Crystal	Space group	Case	lab value	Functional	Remark	Result
CaB₂C₂	I4/mcm, #140	-	-	PET-MAD-S 1.6 (machine-learned potential)	-	κl,avg (300 K) 30.75 W m-1 K-1; phonon thermal conductivity perpendicular to the c-axis at 300 K 38.88 W m-1 K-1; κL,c(300 K) 14.47 W m-1 K-1; direction-averaged lattice contribution to the thermal conductivity at 300 K with every element isotopically pure 34.02 W m-1 K-1
SbNO	Cc, #9	-	-	PET-OMAD-S (machine-learned potential)	-	κl,avg (300 K) 5.469 W m-1 K-1; direction-averaged lattice contribution to the thermal conductivity at 300 K with every element isotopically pure 5.482 W m-1 K-1
NiAs-type MgO	P6₃/mmc, #194	-	MgO (Fm-3m): thermal conductivity 34.3 W/(m K) (ceramic, 293 K, 3-7% porosity), thermal conductivity 42 W/(m K) (ceramic, 293 K, commercial material), thermal conductivity 60 W/(m K) (295 K)	PET-OMat-S (machine-learned potential)	-	κl,avg (300 K) 14.29 W m-1 K-1; phonon thermal conductivity perpendicular to the c-axis at 300 K 13.79 W m-1 K-1; κL,c(300 K) 15.29 W m-1 K-1; direction-averaged lattice contribution to the thermal conductivity at 300 K with every element isotopically pure 14.62 W m-1 K-1
Al₂O₃	Cmc2₁, #36	+1% biaxial strain in the (001) plane	unstrained Al2O3 (α, R-3c): thermal conductivity 30 W/(m K) (298 K)	PET-OMat-S (machine-learned potential)	-	κl,avg (300 K) 32.30 W m-1 K-1; direction-averaged lattice contribution to the thermal conductivity at 300 K with every element isotopically pure 32.37 W m-1 K-1
BaCaS2	R-3m	-	-	PET-OMat-S (machine-learned potential)	-	κl,avg (300 K) 3.594 W m-1 K-1; phonon thermal conductivity perpendicular to the c-axis at 300 K 3.686 W m-1 K-1; κL,c(300 K) 3.409 W m-1 K-1; direction-averaged lattice contribution to the thermal conductivity at 300 K with every element isotopically pure 3.628 W m-1 K-1
Ca2Zn3O5	R-3m	-	-	r2SCAN	-	κl,avg (300 K) 3.573 W m-1 K-1; phonon thermal conductivity perpendicular to the c-axis at 300 K 3.902 W m-1 K-1; κL,c(300 K) 2.915 W m-1 K-1; direction-averaged lattice contribution to the thermal conductivity at 300 K with every element isotopically pure 3.595 W m-1 K-1
zinc blende GaN	-	+3% biaxial strain in the (110) plane	unstrained GaN (hexagonal, P63mc): thermal conductivity 210 W/(m K)	PET-OMat-S (machine-learned potential)	-	κl,avg (300 K) 116.9 W m-1 K-1; direction-averaged lattice contribution to the thermal conductivity at 300 K with every element isotopically pure 149.9 W m-1 K-1
GaAl₂As₃	P3m1, #156	-	-	PET-MAD-S 1.6 (machine-learned potential)	-	κl,avg (300 K) 43.82 W m-1 K-1; phonon thermal conductivity perpendicular to the c-axis at 300 K 48.18 W m-1 K-1; κL,c(300 K) 35.09 W m-1 K-1; direction-averaged lattice contribution to the thermal conductivity at 300 K with every element isotopically pure 44.37 W m-1 K-1
tetragonal SiS2	I-42d	-	-	PET-OMAD-S (machine-learned potential)	-	κl,avg (300 K) 8.910 W m-1 K-1; phonon thermal conductivity perpendicular to the c-axis at 300 K 8.009 W m-1 K-1; κL,c(300 K) 10.71 W m-1 K-1; direction-averaged lattice contribution to the thermal conductivity at 300 K with every element isotopically pure 9.025 W m-1 K-1
Al₂WO₆	P-31m, #162	at 7.5 GPa	-	PET-MAD-S 1.6 (machine-learned potential)	-	κl,avg (300 K) 28.59 W m-1 K-1; phonon thermal conductivity perpendicular to the c-axis at 300 K 27.46 W m-1 K-1; κL,c(300 K) 30.84 W m-1 K-1; direction-averaged lattice contribution to the thermal conductivity at 300 K with every element isotopically pure 28.95 W m-1 K-1
HgTe	F-43m, #216	-1% uniaxial strain along [110]	unstrained HgTe (F-43m): thermal conductivity 0.02 W/(cm K), or 2 W/(m K)	PBEsol	doubtful: the differences between the cells may be largely numerical noise or rounding	κl,avg (300 K) 2.177 W m-1 K-1; direction-averaged lattice contribution to the thermal conductivity at 300 K with every element isotopically pure 2.187 W m-1 K-1
B₄P₃Sb	Amm2, #38	-	-	PET-MAD-S 1.6 (machine-learned potential)	-	κl,avg (300 K) 167.2 W m-1 K-1; direction-averaged lattice contribution to the thermal conductivity at 300 K with every element isotopically pure 189.8 W m-1 K-1
BN	P-6m2	-	BN (P63/mmc): thermal conductivity 390 W/(m K) (polycrystal, in the basal plane, 295 K, steady state); BN (cubic, F-43m): thermal conductivity 6 W/(cm K), or 600 W/(m K) (polycrystal); BN (hexagonal (α-BN), P63/mmc): thermal conductivity 2.9 W/(m K) (along c)	rev-vdW-DF2	doubtful: two programs disagree under rev-vdW-DF2	κl,avg (300 K) 224.4 W m-1 K-1; phonon thermal conductivity perpendicular to the c-axis at 300 K 334.2 W m-1 K-1; κL,c(300 K) 4.841 W m-1 K-1; direction-averaged lattice contribution to the thermal conductivity at 300 K with every element isotopically pure 275.9 W m-1 K-1
beta-cristobalite SiO2	I-42d	-	SiO2 (amorphous, fused silica): thermal conductivity 1.34 W/(m K) (298 K); SiO2 (quartz, P3121): thermal conductivity 0.0621 W/(cm K) (single crystal, in the basal plane, 300 K, recommended values, high purity), thermal conductivity 13 W/(m K) (single crystal, along c, approximate value)	PET-OMat-S (machine-learned potential)	-	κl,avg (300 K) 11.14 W m-1 K-1; phonon thermal conductivity perpendicular to the c-axis at 300 K 11.48 W m-1 K-1; κL,c(300 K) 10.46 W m-1 K-1; direction-averaged lattice contribution to the thermal conductivity at 300 K with every element isotopically pure 11.16 W m-1 K-1
2H-SnS₂	P-3m1, #164	-2% uniaxial strain along [1-100]	SnS2 (P-3m1): thermal conductivity 3.45 W/(m K) (nanostructure, 16 nm, in the basal plane, 295 K, microfabricated thermoelectric measurement platform)	PET-OMAD-S+D3(BJ) (machine-learned potential)	-	κl,avg (300 K) 10.55 W m-1 K-1; phonon thermal conductivity perpendicular to the c-axis at 300 K 14.40 W m-1 K-1; κL,c(300 K) 2.860 W m-1 K-1; direction-averaged lattice contribution to the thermal conductivity at 300 K with every element isotopically pure 10.85 W m-1 K-1
ScGaN2	R-3m	-1% uniaxial strain along [0001]	-	PET-OMat-S+D3(BJ) (machine-learned potential)	-	κl,avg (300 K) 11.89 W m-1 K-1; phonon thermal conductivity perpendicular to the c-axis at 300 K 12.50 W m-1 K-1; κL,c(300 K) 10.66 W m-1 K-1; direction-averaged lattice contribution to the thermal conductivity at 300 K with every element isotopically pure 11.96 W m-1 K-1
VFeSb	F-43m	+1% uniaxial strain along [001]	unstrained VFeSb (F-43m): thermal conductivity 13 W/(m K) (300 K)	PET-OMat-S (machine-learned potential)	-	κl,avg (300 K) 17.90 W m-1 K-1; phonon thermal conductivity perpendicular to the c-axis at 300 K 18.25 W m-1 K-1; κL,c(300 K) 17.19 W m-1 K-1; direction-averaged lattice contribution to the thermal conductivity at 300 K with every element isotopically pure 18.02 W m-1 K-1
Mg₅ZnO₆	P-3m1, #164	+0.75% biaxial strain in the (0001) plane	-	r2SCAN	-	κl,avg (300 K) 14.34 W m-1 K-1; phonon thermal conductivity perpendicular to the c-axis at 300 K 17.10 W m-1 K-1; κL,c(300 K) 8.817 W m-1 K-1; direction-averaged lattice contribution to the thermal conductivity at 300 K with every element isotopically pure 15.09 W m-1 K-1
2H-ScCuO2	P63/mmc	+3.38% shear strain between [0001] and [11-20]	-	r2SCAN	doubtful: differences from other cells or methods may come from unequal k-meshes, smearings or other settings	κl,avg (300 K) 23.38 W m-1 K-1; phonon thermal conductivity perpendicular to the c-axis at 300 K 20.74 W m-1 K-1; κL,c(300 K) 28.67 W m-1 K-1; direction-averaged lattice contribution to the thermal conductivity at 300 K with every element isotopically pure 24.03 W m-1 K-1
ordered Mg₀.₂₅Hg₀.₇₅Te	P-43m, #215	-	-	PBEsol	-	κl,avg (300 K) 1.104 W m-1 K-1
antifluorite Na₂S	-	-	-	PBEsol	-	κl,avg (300 K) 6.194 W m-1 K-1; direction-averaged lattice contribution to the thermal conductivity at 300 K with every element isotopically pure 6.212 W m-1 K-1
Al3GaN4	P63mc	-	-	PBEsol	-	κl,avg (300 K) 115.0 W m-1 K-1; phonon thermal conductivity perpendicular to the c-axis at 300 K 113.3 W m-1 K-1; κL,c(300 K) 118.2 W m-1 K-1; direction-averaged lattice contribution to the thermal conductivity at 300 K with every element isotopically pure 119.4 W m-1 K-1
Mg₅Zn₂O₇	I4/mmm, #139	at 10 GPa	-	PET-MAD-S 1.6+D3(BJ) (machine-learned potential)	-	κl,avg (300 K) 30.99 W m-1 K-1; phonon thermal conductivity perpendicular to the c-axis at 300 K 36.22 W m-1 K-1; direction-averaged lattice contribution to the thermal conductivity at 300 K with every element isotopically pure 32.82 W m-1 K-1
ordered Mg₀.₂₅Cd₀.₂₅Zn₀.₅O	Amm2, #38	-	-	PBEsol	doubtful: two programs disagree under PBEsol	κl,avg (300 K) 8.392 W m-1 K-1; direction-averaged lattice contribution to the thermal conductivity at 300 K with every element isotopically pure 8.672 W m-1 K-1